GaIr₃Sc₂(101̄0) slab in P3̄m1, 7.6 Å film by DFT-PBEsol → specific surface energy 2.29 J/m^2
ordered Mg₀.₅Zn₀.₅Pd in P4/mmm by r2SCAN-L → density of states within about 0.4 eV of the Fermi energy 0.289 states/eV per atom
ZrCs₂Cl₄Br₂(100) slab in C2/m, 12.8 Å film by DFT (r2SCAN) → specific surface energy 0.11 J/m^2
ordered Cd₀.₇₅Zn₀.₁₂₅Hg₀.₁₂₅S₀.₇₅Te₀.₂₅ in P1 by DFT-PBEsol → ΔE_mix vs. Cm Cd₃ZnS₃Te and Cm Cd₃HgS₃Te -1.233 meV per atom
SiGe₂N₄ in P2₁/m by optB86b-vdW → calculated minimum direct band gap 2.994 eV
ordered V₂Al₀.₂₅Ga₀.₇₅ in Immm by DFT-PBEsol → volume 13.6 Å^3/atom
Co2Ni7 in P-31m, (11-20) surface, 4.2 Å film by hybrid DFT (HSE06) (remark: doubtful: the run may have ended in a false, metastable or unconverged electronic or spin state) → workfunction 4.26 eV
IrPdGe2 in Pmn21 by DFT (LDA) (remark: doubtful: it includes the strain energy of another functional's geometry) → E_f -0.46 eV atom⁻¹
Hg₃BeS₄(100) slab in I4̄2m, 14.0 Å film by WC (remark: doubtful: it includes the strain energy of another functional's geometry) → specific surface energy 0.71 J/m^2
AgBrCl, neutral vacancy on the Br sublattice in a sheet, 36-atom cell by DFT-PBEsol → workfunction 6.43 eV
wolframite-type gallium orthotantalate, Re substitutional on Ta, 1 in 4 by r2SCANh (remark: doubtful) → calculated largest Eg near the Fermi energy 1.723 eV; vs measured: undoped GaTaO4 (P2/c): band gap 4.61 eV (powder, diffuse reflectance)
ZrY₂O₅ in C2/c, neutral vacancy on the O sublattice (site 2 of 3), 32-atom cell, from the pure elements by MACE-MPA-0 (machine-learned potential) → formation energy E_f 6.45 eV
ordered CsLi₂As₀.₅Sb₀.₅ in Pmm2, Pt substitutional on Li (next to 1 As, 3 Li and 2 Sb), 1 in 16 by optB88-vdW (remark: doubtful: it includes the strain energy of another functional's geometry) → ΔE_sub 1.06 eV
Ru₂MoZr₃Si₃(010) slab in Amm2, 5.9 Å film by DFT (r2SCAN) → specific surface energy 2.63 J/m^2
ZnCd₂SeTe₂(100) slab in I4̄m2, 8.8 Å film by hybrid DFT (HSE06) → calculated minimum direct band gap 2.139 eV
ZnNiHf₂N in P4/nmm by r2SCAN+SOC → density of states within about 0.2 eV of the Fermi energy 0.400 states/eV per atom